Calculated properties

Q: What does r²SCAN give for Co2AcSi2 [I4/mmm]?
A: The V/N is 17.6 Å3/atom.

Task: estimate the r²SCAN result for AgYTe2 [P-42_1m].
Answer: V/N 29.9 Å3/atom

Q: What does r²SCAN give for TaTi4Te4 [I4/m]?
A: The V/N is 23.4 Å3/atom.

Task: estimate the r²SCAN result for Re3Ta3N [Fd-3m].
Answer: V/N 14.8 Å3/atom

Task: estimate the r²SCAN result for InCo3N [Pm-3m].
Answer: V/N 11.2 Å3/atom

Q: What does r²SCAN give for Ra7H12Cl2 [P-6]?
A: The V/N is 22.0 Å3/atom.

Task: estimate the r²SCAN result for Zn6Pd5Rh3Te [Pmm2].
Answer: V/N 14.8 Å3/atom

Task: estimate the revTPSS result for Ru8ScSi7 [Pm-3m].
Answer: V/N 12.6 Å3/atom

Task: estimate the r2SCAN+rVV10 result for WCl2F2 [Immm].
Answer: V/N 17.8 Å3/atom

Task: estimate the HSE06 result for WZnO4 [P-43m].
Answer: V/N 13.3 Å3/atom
When WZnO4 (P2/c) is measured, the volume is 11.07 Å³/atom (293 K, diffraction).

Task: estimate the HSE06 result for Sb2SiO5 [C2/c].
Answer: V/N 14.2 Å3/atom

Q: What does r2SCAN+U+rVV10 give for RbFeC2O6 [R3]?
A: The V/N is 13.4 Å3/atom.

Q: What does r²SCAN give for SnHf2O5 [P2_1/c]?
A: The V/N is 13.9 Å3/atom.

Task: estimate the r²SCAN result for SrIrAl4 [Pmma].
Answer: V/N 19.8 Å3/atom

Q: What does r2SCAN+U give for Ni16GdBa14CsO32 [Pm]?
A: The V/N is 15.7 Å3/atom.

Task: estimate the r²SCAN result for Cu3Sb [I-43d].
Answer: V/N 15.5 Å3/atom